DFT results

LDA gives CdZn3S2Se2 [Amm2] a volume per atom of 21.5 A^3/atom.

PBEsol predicts that LiZrIrSn [F-43m] has a heat of formation of -0.80 eV/atom.

r2SCAN predicts that Mg4CdO5 [C2/m] has a lowest zone-center optical phonon frequency (negative if imaginary) of 136.7 cm-1, a κ_l,avg (300 K) of 8.404 W/m·K and an isotropic average of the lattice thermal conductivity tensor at 300 K in the absence of isotopic disorder of 8.611 W/m·K.

r2SCAN predicts that In2Ga3As2Sb3 [Imm2] has a lowest zone-center optical phonon frequency (negative if imaginary) of 38.65 cm-1.

PBEsol gives CsRbK2Zn2O4 [Amm2] an effective mass of electrons of 0.56 m0.

PBEsol gives Mg2GeO4 [Fd-3m] (+2% biaxial strain in the (001) plane) a volume per atom of 10.3 A^3/atom. As measured, unstrained Mg2GeO4 (Fd-3m) has a volume of 10.01 Å³/atom (diffraction).

HSE06 gives Ti3Au [I4/mmm] (in the unit cell of Ti3Cu) a calculated E_gap of 0.00 eV. Experimentally, unstrained Ti3Au (A15, Pm-3n) has a band gap of 0 eV (a metal, no gap).

HSE06 predicts that In3GaP2Sb2 [Cm] (at 2 GPa) has a calculated smallest direct gap of 0.476 eV.